First-principles data

Ta3 W1 Zr2 in #166 was studied in r²SCAN, where its density ρ equals 12.72 g/cc, its mean nearest-neighbor separation equals 2.847 Å, its lattice parameter a equals 5.638 Å, its lattice parameter c equals 12.93 Å and its average of the 6 shortest interatomic distances from the Ta site equals 2.779 Å. InAl3As2Sb2 in R3m was studied in r²SCAN, where its density ρ equals 4.451 g/cc, its mean nearest-neighbor separation equals 2.547 Å, its lattice parameter a equals 4.270 Å, its lattice parameter c equals 41.75 Å and its average of the 4 shortest interatomic distances from the As site equals 2.564 Å. Within r²SCAN, BeCd2ZnTe4 in R3m is found to have a density ρ of 5.541 g/cc, a mean nearest-neighbor separation of 2.645 Å, a lattice parameter a of 4.387 Å, a lattice parameter c of 43.68 Å and a mean distance between the Te site and its first-shell neighbors of 2.689 Å. Within r²SCAN, RuPdNi2 in P4/mmm (remark: doubtful: a missing or small moment may come from starting with too little spin, or none) is found to have a density ρ of 10.90 g/cc, a mean nearest-neighbor separation of 2.567 Å, a lattice parameter a of 3.765 Å, a lattice parameter c of 3.490 Å and an average of the 12 shortest interatomic distances from the Ru site of 2.599 Å. Within r²SCAN, LaRhAsO in P4/nmm is found to have a density ρ of 7.572 g/cc, a mean nearest-neighbor separation of 2.413 Å, a lattice parameter a of 4.116 Å, a lattice parameter c of 8.614 Å and an average of the 4 shortest interatomic distances from the Rh site of 2.443 Å. Experiment gives it a = 4.123 Å. Within r²SCAN, PtCoSi in P4/nmm is found to have a density ρ of 12.43 g/cc, a mean nearest-neighbor separation of 2.295 Å, a lattice parameter a of 3.575 Å, a lattice parameter c of 5.900 Å and an average of the 12 shortest interatomic distances from the Co site of 2.528 Å. Al1 Mg1 Nb1 O6 Sr1 in #216 was studied in HSE06, where its density ρ equals 4.844 g/cc, its mean nearest-neighbor separation equals 2.051 Å, its lattice parameter a equals 7.660 Å, its mean Sr–neighbor distance (12 nearest neighbors) equals 2.709 Å and its mean Mg–neighbor distance (12 nearest neighbors) equals 2.709 Å. ordered YAl0.5Ga0.5WO6 in #147 was studied in r²SCAN, where its density ρ equals 6.873 g/cc, its mean nearest-neighbor separation equals 1.902 Å, its lattice parameter a equals 5.213 Å, its lattice parameter c equals 8.562 Å and its average of the 6 shortest interatomic distances from the Y site equals 2.307 Å.